{"formula": "Pb₃Hg₅S₇Se", "sg": "P3m1", "xc": "PET-OMat-S (machine-learned potential)", "V/N [Å³ per atom]": 31}
{"formula": "IrCu2Al4", "sg": "Cmmm", "case": "at 3 GPa", "xc": "r2SCAN meta-GGA", "V/N [Å³ per atom]": 14}
{"formula": "Cd₃HgS₄", "sg": "Amm2", "xc": "DFT-LDA", "V/N [Å³ per atom]": 25}
{"formula": "Ti₂FeIr₂CuGa₂", "sg": "P4̄m2", "case": "-0.5% biaxial strain in the (001) plane", "xc": "BEEF-vdW", "V/N [Å³ per atom]": 14}
{"formula": "ScCoBC", "sg": "Pmc2₁", "xc": "DFT (PBEsol)", "V/N [Å³ per atom]": 11}
{"formula": "C₄H₉NO₄Se", "sg": "Pc", "case": "+1.6% biaxial strain in the (001) plane", "xc": "rVV10", "V/N [Å³ per atom]": 10}
{"formula": "SnZrBr6", "sg": "C2/m", "xc": "HSE06+D3", "V/N [Å³ per atom]": 35}
{"formula": "Mg₃Sn₃Se₄Te₂", "sg": "C2/m", "xc": "DFT (PBEsol)", "V/N [Å³ per atom]": 25}
{"formula": "In2MnZnF6", "sg": "Fm-3m", "case": "-1% uniaxial strain along [110]", "xc": "MACE-MPA-0 (machine-learned potential)", "V/N [Å³ per atom]": 16}
{"formula": "Ta2Ir5RuGe4", "sg": "I4/mmm", "xc": "DFT (PBEsol)", "V/N [Å³ per atom]": 14}
{"formula": "ZnAlSbSe", "sg": "R3m", "xc": "PBEsol+U", "V/N [Å³ per atom]": 26}
{"formula": "Cd₆Si₂NF", "sg": "Fm3̄m", "xc": "WC", "V/N [Å³ per atom]": 19}
{"formula": "PtNiCu₂Al₆", "sg": "P3m1", "case": "-0.5% biaxial strain in the (0001) plane", "xc": "PET-OMat-S (machine-learned potential)", "V/N [Å³ per atom]": 15}
{"formula": "LaYAl₂", "sg": "Fm3̄m", "xc": "MS0", "V/N [Å³ per atom]": 25}
{"formula": "SiC₂N₄", "sg": "Pn3̄m", "case": "+3.6% biaxial strain in the (111) plane", "xc": "r2SCAN+rVV10", "V/N [Å³ per atom]": 20}
{"formula": "IF₅", "sg": "Cmc2₁", "xc": "HSE06+D3", "V/N [Å³ per atom]": 17, "experiment": "IF5 (C2/c): volume = 15.91 Å³/atom (diffraction)"}